Calculated properties

At the HSE06 hybrid DFT level, InCuTe2 (Pmn21) shows an average volume per atom of 31 A^3/atom. Experiment gives InCuTe2 (I-42d) a volume of 29.33 Å³/atom (diffraction).

According to r2SCAN meta-GGA, ZnMnSr2O2SeS (P3m1) (superlattice period 2 + 2) has a density ρ of 4.451 g/cm³, a mean nearest-neighbour distance of 2.186 Å, an a of 4.007 Å, a c of 23.54 Å, a S–neighbour distance averaged over the 3 closest atoms of 2.464 Å and a Se–neighbour distance averaged over the 3 closest atoms of 2.528 Å.

At the GGA-PBEsol level, Ga4Se4TeS (Pmm2) (superlattice period 2 + 2) shows a calculated E_gap of 1.6 eV.

At the HISS level, Ga2RuNiSc2 (Pmma) (superlattice period 1 + 1) shows a density of states within about 0.4 eV of the Fermi energy of 0.422 states/eV per atom.

At the r2SCAN meta-GGA level, B4SbAsP2 (Pm) (1 + 1 superlattice) shows an average volume per atom of 14 A^3/atom.

According to DD-RSH-CAM, wurtzite GaN has a calculated E_gap of 3.6 eV. In experiments on GaN (P63mc), the band gap is 3.5 eV (hexagonal, 0 K).

According to BEEF-vdW, GaInTa2Hf2 (P2/m) (superlattice period 1 + 1) (remark: doubtful: it includes the strain energy of another functional's geometry) has an E_form of 0.0 eV atom⁻¹.

According to GGA-PBEsol, MnCrAsP (P21) (superlattice period 2 + 2) has a density ρ of 6.938 g/cm³, a mean nearest-neighbour distance of 2.301 Å, an a of 5.360 Å, a lattice parameter b of 5.988 Å, a c of 6.348 Å and a conventional unit cell angle β of 90.07 deg.

According to GGA-PBEsol, WMoB2O8 (P-4) (superlattice period 1 + 1) has a net magnetization of 0.1 μB per atom.

According to GGA-PBEsol, Cd4Ir (Ccce) has a calculated E_gap of 0.0 eV.

According to r2SCAN meta-GGA, Bi2Cd2SrBaH2 (P4mm) (superlattice period 1 + 1) has an onset of the high-absorption region (α ≥ 10/μm) of 1.794 eV, a reflectance at 589 nm of 44.47 %, a real refractive index (589 nm) of 4.650, a real refractive index (193 nm) of 0.868 and an imaginary part of the refractive index at 193 nm of 1.680.

According to GGA-PBEsol, PtSn4-type Sn4Ir has an a of 6.326 Å, a lattice parameter b of 11.48 Å, a c of 6.267 Å, a density ρ of 9.735 g/cm³, a mean nearest-neighbour distance of 2.744 Å and a Sn–neighbour distance averaged over the 9 closest atoms of 3.106 Å.